Calculations on Pb2CdSnSe4 (P3m1) with r2SCAN yield a mean electron mass of 0.42 electron masses. Experimentally, unstrained Cu3SbS4 (I-42m) has a volume of 19.49 Å³/atom (diffraction). Calculations on famatinite Cu3SbS4 (I-42m) ([110] axis strained uniaxially by +1.6%) with PBEsol yield a volume of 19.1 Å³ per atom. With SCAN, we obtain for Zr3MoRu2Si3 (Amm2) (under uniaxial strain of -1.5% in the [001] direction, other dimensions fixed) (remark: doubtful: the average over energy may be far from the value at the Fermi level itself, and can even change the other way) a density of states within about 0.2 eV of the Fermi level of 0.319 states/eV per atom. Calculations on Cd5BeS3Te3 (Cm) (-1.2% biaxial strain in the (001) plane) with PBEsol yield a volume of 26.5 Å³ per atom. Calculations on Fr3CuAg2Bi2 (C2/m) (C2/m site ordering, fraction of unlike pairs = 33%) with PBEsol yield an energy relative to the C2/m order with 67% unlike pairs of 0.011 meV/atom. Calculations on Cs2SiH6 (Fm-3m) (-1% uniaxial strain along [001]) with LDA yield an energy relative to the unstrained cell of 0.147 meV/atom and a uniaxial stress, positive in tension of -0.245 GPa. With HSE06+BSE, we obtain for fluorotribromomethane (Pnma) (6 GPa) a binding energy of the lowest direct exciton of 1.210 eV, an energy of the lowest bright exciton of 3.958 eV and a refractive index at 589 nm with excitons of 2.099. With PBEsol, we obtain for Pb7Si2C3 (P3m1) an energy of formation of 0.75 eV per atom. Calculations on GaSe (I4/mmm) with r2SCAN yield a density of states within about 0.2 eV of the Fermi level of 0.089 states/eV per atom. With DSH, we obtain for LiBaOH (P4/nmm) a calculated band gap of 4.21 eV. With PBEsol, we obtain for Ti4MnAg3 (P4/mmm) an energy of formation of -0.06 eV per atom. Calculations on RbLaO2 (R-3m) with LDA yield a mean electronic relative permittivity of 3.835, a long-wavelength refractive index (mean over directions) of 1.958 and a birefringence (extraordinary less ordinary index) of -0.159. Calculations on Ta5V3N8 (Amm2) with MACE-MPA-0 (machine-learned potential) yield a shear modulus (Hill average) of 161.2 GPa, a Young's modulus (Hill average) of 409.5 GPa, a Poisson's ratio (Hill average) of 0.270, a longitudinal speed of sound in a polycrystal of 6.472 km/s, a transverse speed of sound in a polycrystal of 3.632 km/s and an elastic Debye temperature of 559.8 K. With r2SCAN, we obtain for Ge3Sn8C (P3m1) (-3% (0001) biaxial strain) a density of states within about 0.4 eV of the Fermi level of 0.171 states/eV per atom, an energy relative to the unstrained cell of 19.01 meV/atom and a mean in-plane stress, positive in tension of -3.538 GPa. Calculations on VCo3 (P63/mmc) with LDA yield a density of states within about 0.4 eV of the Fermi level of 1.072 states/eV per atom. Calculations on MgZnPbVO6 (R3) with PBEsol yield a density of states within about 0.2 eV of the Fermi level of 0.375 states/eV per atom. With PBEsol, we obtain for SrVSb2 (R-3m) (cell parameters taken from SrZrSb2) a density of states within about 0.2 eV of the Fermi level of 1.009 states/eV per atom, a mean Fermi velocity of 2.120 10⁵ m/s, a spin polarisation near the Fermi level of 69.88 % and a largest spin moment on one atom of 1.626 μB. Calculations on Mg4Pt2PdAu (R-3m) with PBEsol yield a lowest optical phonon at the zone centre (negative if imaginary) of 68.16 cm⁻¹. With LDA, we obtain for ScZr8 (P6/mmm) a density of states within about 0.2 eV of the Fermi level of 0.771 states/eV per atom. Calculations on Pt3IrGe4 (C2/m) with HSE12s yield a volume of 16.3 Å³ per atom. With HSE06+D3(BJ), we obtain for PtNO2F6 (Cmmm) (at 4 GPa) a net moment of 0.10 μB per atom. Calculations on MgRhNiIn (F-43m) with LDA yield a volume of 14.3 Å³ per atom. Calculations on CsRbCu2F6 (I422) (at 6 GPa) with HSE06 yield a calculated band gap of 0.00 eV. With PBEsol, we obtain for Mn5Ga6 (Immm) an energy of formation of -0.10 eV per atom. As measured, AgGaO2 (R-3m) has a band gap of 2.5 eV (3-layer polytype, powder, diffuse reflectance). With HSE06, we obtain for alpha-silver gallate a calculated band gap of 2.04 eV. With PBEsol, we obtain for ordered Hf0.25Zr0.75N (C2/m) a volume of 11.7 Å³ per atom. With PBEsol, we obtain for MoCu3S4 (Imm2) an energy of formation of -0.32 eV per atom. With r2SCAN+D4, we obtain for C18H4Cl4As4S4 (P-1) ([001] axis strained uniaxially by +1.5%) a mean electron mass of 2.55 electron masses. Calculations on PbHgS2 (P4/mmm) with HSE06 yield a calculated band gap of 0.00 eV. With LDA, we obtain for dicopper telluride (P21/c) a volume of 16.6 Å³ per atom. With PET-OMat-S (machine-learned potential), we obtain for Ir2CoPdSi2 (P3m1) (-2% (0001) biaxial strain) an energy relative to the unstrained cell of 12.22 meV/atom and a mean in-plane stress, positive in tension of -7.312 GPa. Calculations on Ni2Co5Cu (Cmmm) with PBEsol (remark: without LO-TO splitting) yield a top optical phonon of 305 cm⁻¹.